First-principles data

[PBEsol] MnFeSi₂ (Fm3̄m), Ni_Mn, 1 in 8: substitution energy = -0.28 eV
[rVV10] PdV2S2Se4 (C2/m), neutral V vacancy, 27-atom cell: density of states within about 0.4 eV of the Fermi level = 0.327 states/eV per atom
[HISS] MgGa₂Te₄ (I4̄2m), (101) slab, 21.4 Å film: calculated smallest direct gap = 1.890 eV
[MACE-MPA-0 (machine-learned potential)] Co₁₄AgRh (Cm): formation energy = 0.12 eV/atom
[r2SCAN+rVV10] Ru₃Pt₂ (I4/mmm), Ga_Pt, 1 in 10: density of states within about 0.4 eV of the Fermi level = 1.008 states/eV per atom
[LDA] Mg5Ag2Zn (Pbam), neutral Ag vacancy, 32-atom cell, from the pure elements (remark: doubtful: it includes the strain energy of another functional's geometry): formation energy = 0.84 eV
[r2SCAN] In₃Ga₉Al₁₂GeAs₂₃ (Cm): lattice constant a = 7.003 Å, lattice constant b = 12.13 Å, lattice constant c = 26.67 Å
[SCAN+rVV10] delta-lithium aluminum oxide, (110) slab, 8.2 Å film: electron affinity = 1.77 eV
[HISS] HfTi₄NbN₆ (P4mm), Nb_Ti× (site 1 of 4), 48-atom cell: density of states within about 0.4 eV of the Fermi level = 0.309 states/eV per atom
[rev-vdW-DF2] WPd3 (Pmmn), (100) surface, 6.8 Å film: work function = 5.13 eV
[HSE06+D3] SbSeCl (C2/m), nanosheet, 1 layer: ionization potential = 6.48 eV
[r2SCAN] ordered Cu₃VS₂Te₁.₅Se₀.₅ (Cm): mean distance from Te to its 4 nearest neighbours = 2.561 Å, mean distance from Se to its 4 nearest neighbours = 2.407 Å
[LAK] sodium triniobate (NaNb₃O₈) (Ibam), Ti_Nb (8-fold site), 1 in 6 (remark: doubtful: it includes the strain energy of another functional's geometry): substitution energy = 1.65 eV
[optB88-vdW] TaMoS3Se (R3m): density of states within about 0.4 eV of the Fermi level = 0.385 states/eV per atom
[vdW-DF2] HfTeSe₄ (P2/m), nanosheet, 3 layers: calculated smallest direct gap = 0.940 eV
[rVV10] Mo2S3Te (Pmc21), sheet, 1 layer: formation energy = -0.66 eV/atom
[LC-ωPBE] Sr2CoWO6 (P21/c): calculated widest gap near the Fermi level = 8.085 eV, calculated gap between filled and empty levels = 8.085 eV, largest spin moment on one atom = 2.693 μB [measured: ordered moment 2.35 μB (powder, for Co, 4 K, neutron diffraction)]
[mTASK] 1T'-molybdenum ditelluride, nanosheet, 1 layer: work function = 4.29 eV [measured: MoTe2 (1T' (monoclinic), P21/m): work function 4.5 eV (film, UPS)]
[HSE06] La₃Pd₂CuAl₃ (P6̄2m), (101̄0) slab, 6.3 Å film: calculated band gap = 0.00 eV
[r2SCAN] Hf₄Zr₁₀Ta₂ON₁₅ (P1): density of states within about 0.4 eV of the Fermi level = 0.275 states/eV per atom
[r2SCAN] Li₃Tl (Fm3̄m), V_Li× (next to 8 Li), 32-atom cell: mean outward shift of the defect site's first shell of neighbours = -0.137 Å, largest shift of a host atom = 0.137 Å
[PBEsol] BaIrNiSi₂ (I4̄m2), (100) slab, 8.0 Å film: calculated band gap = 0.00 eV
[r2SCAN] Hf₂Mn₃Fe (P6₃/mmc), (101̄0) slab, 12.5 Å film: mean distance to the nearest neighbour = 2.667 Å, distance between the film's outermost nuclei = 12.08 Å, shortest distance between two atoms = 2.520 Å
[LDA] ZnGa₅O₈ (I4̄m2), V_O× (next to 4 Ga), 28-atom cell, from the pure elements (remark: doubtful: it includes the strain energy of another functional's geometry): formation energy = 4.53 eV